DFT results

r2SCAN meta-GGA gives Sr5S4Se (C2/m, monoclinic) a computed band gap of 2.81 eV.

HLE16 predicts that the (11-20) surface of CsRbZn2P2 (P-3m1) (6.1 Å film) has a computed band gap of 1.77 eV.

r2SCAN meta-GGA predicts that Cd4ZnSeTe4 (Cm, monoclinic) has a computed band gap of 1.10 eV.

optPBE-vdW gives the (10-10) surface of Zr2NiP2 (P63/mmc, hexagonal) (t_film = 13.0 Å) a computed band gap of 0.00 eV.

r²SCAN+D3(BJ) predicts that an isolated sheet of Cu2TiTe3 (P21/m, monoclinic) (2L) has a computed band gap of 0.00 eV.

Measurements on SnO2 (Pbcn) find a band gap of 3.74 eV (film, optical transmission). HSE06 hybrid DFT gives the (110) surface of columbite-type SnO2 (t_film = 11.0 Å) a computed band gap of 2.87 eV.

WC gives TaMoN (P4/nmm, tetragonal) a computed band gap of 0.00 eV.

HSE06 hybrid DFT gives the (010) surface of Ca2VO4 (Pbam) (9.2 Å film) a computed band gap of 3.36 eV.

r²SCAN+D3(BJ) predicts that In4AlP4Sb (Cm, monoclinic) has a computed band gap of 0.00 eV.

HISS predicts that FeOsAl4 (Pmc21, orthorhombic) has a computed band gap of 0.00 eV.

DFT (PBEsol) gives the (100) surface of HfTiS4 (P21) (11.6 Å film) a computed band gap of 0.45 eV.

HSE06 hybrid DFT gives the (110) surface of RhNi4 (I4/m, tetragonal) (t_film = 7.9 Å) a computed band gap of 0.00 eV.